First-principles data

When Fe3Si (Fm-3m) is measured, the volume is 11.24 Å³/atom (diffraction). With r2SCAN, we obtain for Fe3Si (Fm-3m) a volume of 11.1 Å³/atom.

Calculations on rhombohedral ordered Sn0.25Si0.75 (R3m) (-1.6% (0001) biaxial strain) with PBEsol on HSE06 bands + SOC (remark: doubtful) yield an electron mobility at 300 K (mean over directions) of 700.8 cm²/(V s) and an electron mobility at 300 K (in the strained plane, on average) of 642.9 cm²/(V s).

With HSE06, we obtain for RbKCsTiOF5 (Imm2) (remark: without LO-TO splitting) a highest zone-center phonon frequency of 888 cm-1.

Calculations on trigonal Al3Cu (P-3m1) with EAM (force field) yield a volume of 15.6 Å³/atom.

Calculations on tetragonal Ag2CuNbTe4 (P-42m) with PBEsol yield a bulk modulus of 27 GPa.

Calculations on tetragonal AlF5Li2 (P4/mmm) with HSE06 yield a density of 2.271 g/cm³, a mean distance to the nearest neighbour of 1.972 Å, a lattice constant a of 5.319 Å, a lattice constant c of 3.511 Å and a mean distance from the Li site to its 10 nearest neighbours of 2.592 Å.

With PET-OMat-S (machine-learned potential), we obtain for tetragonal CoGe4Ir3La4 (I-42m) a transverse speed of sound in a polycrystal of 1.954 km/s and an elastic Debye temperature of 230.0 K.

Calculations on Mg2CdZn2Se5 (R3m) with HSE06 yield a volume of 25.6 Å³/atom.